Simulation summary

With Stillinger-Weber (force field), we obtain for trigonal ordered Cd$_{0.5}$Hg$_{0.5}$Te (space group P3m1) an atomic volume of 33.8 Å³/atom.

With r2SCAN, we obtain for tetragonal ordered CuAl$_{0.5}$In$_{0.5}$Se$_2$ (space group I$\bar{4}$) an atomic volume of 23.1 Å³/atom.

With PBE, we obtain for monoclinic ordered Ga$_{0.6}$Al$_{0.4}$As$_{0.6}$P$_{0.4}$ (space group Cm) an atomic volume of 22.6 Å³/atom.

With r2SCAN, we obtain for hexagonal BaCu (space group P6$_3$/mmc) an atomic volume of 35.9 Å³/atom.

With PBEsol, we obtain for Li4Al3GaO8 (space group P1) an atomic volume of 10.3 Å³/atom.

Calculations on triclinic ordered Mg$_{0.7}$Cd$_{0.1}$Zn$_{0.2}$S$_{0.6}$Se$_{0.4}$ (space group P1) with PET-OMat-S (machine-learned potential) yield an atomic volume of 24.2 Å³/atom.

Calculations on monoclinic ordered HfGe$_{0.5}$Si$_{1.5}$N$_4$ (space group Cm) with PET-MAD-S 1.6 (machine-learned potential) yield an atomic volume of 10.4 Å³/atom.

With PBEsol, we obtain for monoclinic ordered In$_{0.4}$Ga$_{0.6}$N (space group C2) an atomic volume of 12.9 Å³/atom.

With MACE-MPA-0 (machine-learned potential), we obtain for rhombohedral InCdAlO$_4$ (space group R3m) an atomic volume of 12.7 Å³/atom.

With MEAM (force field), we obtain for hexagonal close-packed Al an atomic volume of 16.7 Å³/atom. In experiments on Al (Fm-3m), the volume is 16.60 Å³/atom (diffraction).

Calculations on triclinic ordered Mg$_{0.25}$Cd$_{0.5}$Zn$_{0.25}$Te$_{0.5}$Se$_{0.5}$ (space group P1) with PBEsol yield an atomic volume of 29.0 Å³/atom.

With LDA, we obtain for SrCa2AsBr3 (space group P4/mmm) an atomic volume of 29.3 Å³/atom.

With PBEsol, we obtain for monoclinic PbCd$_4$S$_5$ (space group C2/m) an atomic volume of 20.7 Å³/atom.

With PBEsol, we obtain for orthorhombic ordered Cs$_{0.5}$Rb$_{0.5}$O (space group Imm2) an atomic volume of 23.6 Å³/atom.

With PBEsol, we obtain for InAlO3 (space group R3c) an atomic volume of 10.2 Å³/atom.

Calculations on tetragonal NbTe$_4$ (space group P4/mcc) with r2SCAN yield an atomic volume of 30.2 Å³/atom. Experimentally, it has a volume of 27.67 Å³/atom (diffraction).

With PET-MAD-S 1.6 (machine-learned potential), we obtain for rhombohedral BaTiO$_3$ an atomic volume of 13.0 Å³/atom. Measurements on it find a volume of 12.83 Å³/atom (diffraction).

With MACE-MPA-0 (machine-learned potential), we obtain for rhombohedral InCu$_3$O$_2$ (space group R$\bar{3}$m) an atomic volume of 16.0 Å³/atom.

Calculations on monoclinic HfGeN$_2$O (space group Cc) with PBE yield an atomic volume of 17.5 Å³/atom.

Calculations on In3Al2P3As2 (space group Cm) with PBEsol yield an atomic volume of 24.7 Å³/atom.

Calculations on orthorhombic ordered W$_{0.5}$Mo$_{0.5}$O$_3$ (space group Imma) with vdW-DF-cx yield an atomic volume of 14.1 Å³/atom.

With r2SCAN, we obtain for alpha-PbO$_2$ an atomic volume of 13.7 Å³/atom. Experimentally, PbO2 (Pbcn) has a volume of 13.49 Å³/atom (diffraction).

With PBE, we obtain for α-NaVO3 (space group C2/c) an atomic volume of 14.8 Å³/atom. Measurements on NaVO3 (Cc) find a volume of 13.74 Å³/atom (diffraction).

With SevenNet-l3i5 (machine-learned potential), we obtain for tetragonal PrNi$_2$B$_2$C (space group I4/mmm) an atomic volume of 11.5 Å³/atom.